{"formula": "BGaNP", "sg": "P3m1", "case": "(0001) in-plane biaxial strain of -1.5%", "xc": "r²SCAN", "volume [Å3/atom]": 11.5}
{"formula": "face-centered cubic Al", "case": "(110) in-plane biaxial strain of -1%", "xc": "GGA-PBEsol", "remark": "doubtful: the k-mesh, or the interpolation on it, may be too coarse", "λ_e-ph": 0.400, "mean free path of electrons at 300 K [nm]": 23.56, "expt.": "unstrained Al (Fm-3m): electron–phonon coupling constant = 0.38 (by McMillan's formula)"}
{"formula": "Al5TaTiZr", "sg": "P4/mmm", "xc": "PET-OMAD-S (machine-learned potential)", "B_0 [GPa]": 110}
{"formula": "AgCuSn2", "sg": "P-3m1", "xc": "GGA-PBE", "volume [Å3/atom]": 21.6}
{"formula": "TiAl3", "sg": "Cmmm", "xc": "PET-OMAD-S (machine-learned potential)", "Hill-averaged shear modulus G_H [GPa]": 54.71, "Young's modulus (Voigt–Reuss–Hill average) [GPa]": 138.8, "Poisson's ratio ν_H in the Hill approximation": 0.268, "polycrystalline longitudinal elastic wave velocity v_l [km s⁻¹]": 7.156, "v_t (polycrystal) [km s⁻¹]": 4.026, "θ_D^el [K]": 531.0, "expt.": "TiAl3 (tI8, I4/mmm): shear modulus = 93 GPa (polycrystal, average of single-crystal constants); TiAl3 (I4/mmm): Young's modulus = 215 GPa, Poisson's ratio = 0.196 (ultrasonic pulse echo), Debye temperature = 681 K (single crystal, 295 K, from elastic constants, ultrasonic velocities)"}
{"formula": "tetragonal H2Zr", "case": "at a pressure of 16 GPa", "xc": "GGA-PBE", "density of states within about 0.2 eV of the Fermi energy [states/eV per atom]": 0.161, "average v_F [10⁵ m/s]": 5.135, "unscreened plasma energy averaged over polarisation directions [eV]": 4.030, "ħω_p,ab [eV]": 3.981, "intraband plasma energy for polarisation parallel to the c axis [eV]": 4.125, "orientation-averaged ρλ product [10⁻¹⁶ Ω m²]": 18.71}
{"formula": "Nb2ZrC3", "sg": "P-3m1", "case": "on the lattice of Hf2ZrC3", "xc": "rev-vdW-DF2", "density of states within about 0.2 eV of the Fermi energy [states/eV per atom]": 0.330}
{"formula": "rock salt SeY", "sg": "Fm-3m", "xc": "GGA-PBEsol", "crystal density [g/cm3]": 6.050, "average distance from each atom to its closest neighbor [angstrom]": 2.845, "lattice parameter along the a axis [angstrom]": 5.691, "mean distance d_avg of the 6 nearest atoms from the Y site [angstrom]": 2.845, "expt.": "a = 5.71 Å (rock-salt)"}
{"formula": "zinc blende BeSe", "case": "uniaxial [111] strain of +1.5%", "xc": "GFN1-xTB (tight binding)", "volume [Å3/atom]": 17.2}
{"formula": "Ba2O6RuTa", "sg": "Fm-3m", "xc": "r²SCAN", "density of states within about 0.2 eV of the Fermi energy [states/eV per atom]": 0.322, "DOS spin polarization near E_F [%]": -99.84, "highest spin moment of any atom [Bohr magnetons]": 0.778}
{"formula": "B2 CdSc", "xc": "LDA", "B_0 [GPa]": 85}
{"formula": "C2K2Pd", "sg": "P-3m1", "case": "uniaxially strained by +1.5% along [0001], zero transverse strain", "xc": "PET-OMAD-S (machine-learned potential)", "E_strain [meV/atom]": 4.132, "uniaxial stress (+ tensile, − compressive) [GPa]": 3.660}
{"formula": "zinc blende InP", "sg": "F-43m", "xc": "PBEsol on HSE06 bands + spin-orbit coupling", "300 K electron mobility averaged over x, y and z [cm2/V·s]": 3680, "orientation-averaged mobility of holes at 300 K [cm2/V·s]": 169.4, "expt.": "electron mobility = 4600 cm²/(V s) (cubic, 300 K), hole mobility = 150 cm²/(V s) (cubic, 300 K)"}
{"formula": "AlHfC2", "sg": "P-6m2", "xc": "PET-OMat-S (machine-learned potential)", "remark": "without LO-TO splitting", "highest Γ-point phonon frequency [cm⁻¹]": 665}
{"formula": "rock-salt BaO", "sg": "Fm-3m", "xc": "PET-OMAD-S (machine-learned potential)", "volume [Å3/atom]": 20.9}
{"formula": "rhombohedral Al4C3", "sg": "R-3m", "case": "at 20 GPa", "xc": "r²SCAN", "electron band mass [m_0]": 0.34}
{"formula": "C2CaCdO6", "sg": "R-3", "xc": "GGA-PBEsol", "computed energy band gap [eV]": 3.54}
{"formula": "zinc blende SiSn", "xc": "PET-OMAD-S (machine-learned potential)", "v_t (polycrystal) [km s⁻¹]": 2.578, "θ_D^el [K]": 285.1}
{"formula": "L12 LaPd3", "sg": "Pm-3m", "xc": "r²SCAN", "remark": "without LO-TO splitting", "highest Γ-point phonon frequency [cm⁻¹]": 150}
{"formula": "zinc blende SeZn", "case": "(001) in-plane biaxial strain of -1.5%", "xc": "GGA-PBEsol", "hole effective mass (harmonic mean over directions) [m_0]": 0.217, "E_strain [meV/atom]": 2.797, "mean in-plane stress (negative in compression) [GPa]": -1.241, "expt.": "unstrained SeZn (F-43m): hole mass = 0.6 m_e (density-of-states)"}
{"formula": "hexagonal diamond Si", "case": "(10-10) in-plane biaxial strain of +3%", "xc": "B3LYP", "computed smallest valence-to-conduction band gap at the same k-point [eV]": 2.155, "expt.": "unstrained Si (Fd-3m): smallest direct gap = 3.5 eV (298 K, at zone centre)"}
{"formula": "B2NP", "sg": "P-4m2", "case": "uniaxial [001] strain of +0.5%", "xc": "GGA-PBEsol", "volume [Å3/atom]": 8.6}
{"formula": "Li3As", "sg": "P63/mmc", "case": "+1% uniaxial strain along [0001]", "xc": "RPBE", "E_strain [meV/atom]": 0.425, "uniaxial stress (+ tensile, − compressive) [GPa]": 0.754}
{"formula": "T2-Al2C2Mg", "sg": "P-3m1", "case": "(11-20) in-plane biaxial strain of +1.6%", "xc": "PBE+D3(BJ)", "electron band mass [m_0]": 0.36}
{"formula": "hcp Os", "case": "(0001) in-plane biaxial strain of +0.8%", "xc": "r²SCAN", "density of states within about 0.2 eV of the Fermi energy [states/eV per atom]": 0.580, "average v_F [10⁵ m/s]": 8.086, "E_strain [meV/atom]": 4.954, "mean in-plane stress (negative in compression) [GPa]": 6.880}
{"formula": "Bi2CaMg2", "sg": "P-3m1", "case": "at a pressure of 4 GPa", "xc": "WC", "hole effective mass (harmonic mean over directions) [m_0]": 0.138, "expt.": "Bi2CaMg2 (P-3m1) at ambient pressure: hole mass = 0.46 m_e (single crystal, density-of-states mass from room-temperature Seebeck and Hall data)"}
{"formula": "smithsonite (ZnCO3)", "sg": "R-3c", "xc": "GGA-PBEsol", "remark": "without LO-TO splitting", "highest Γ-point phonon frequency [cm⁻¹]": 1405, "expt.": "highest zone-centre phonon = 1408 cm⁻¹ (powder, Raman)"}
{"formula": "Al2As2GaSb", "sg": "I-4m2", "xc": "GGA-PBEsol", "computed smallest valence-to-conduction band gap at the same k-point [eV]": 0.884}
{"formula": "BrClLi2", "sg": "P4/mmm", "xc": "GGA-PBE", "E_mix (ref. LiCl and LiBr, both Fm-3m) [meV/atom]": 14.30}
{"formula": "InAl2SbAs2", "sg": "I-4m2", "xc": "GGA-PBE", "enthalpy of formation [eV atom⁻¹]": -0.28}
{"formula": "NbP", "sg": "P-6m2", "xc": "PET-OMAD-S (machine-learned potential)", "volume [Å3/atom]": 15.5}
{"formula": "AgAlCu", "sg": "F-43m", "xc": "GGA-PBEsol", "density of states within about 0.2 eV of the Fermi energy [states/eV per atom]": 0.381, "average v_F [10⁵ m/s]": 11.46, "Hill-averaged shear modulus G_H [GPa]": 9.11, "Young's modulus (Voigt–Reuss–Hill average) [GPa]": 26.52, "elastic stiffness coefficient c11 [GPa]": 116.5, "elastic stiffness coefficient c12 [GPa]": 93.18}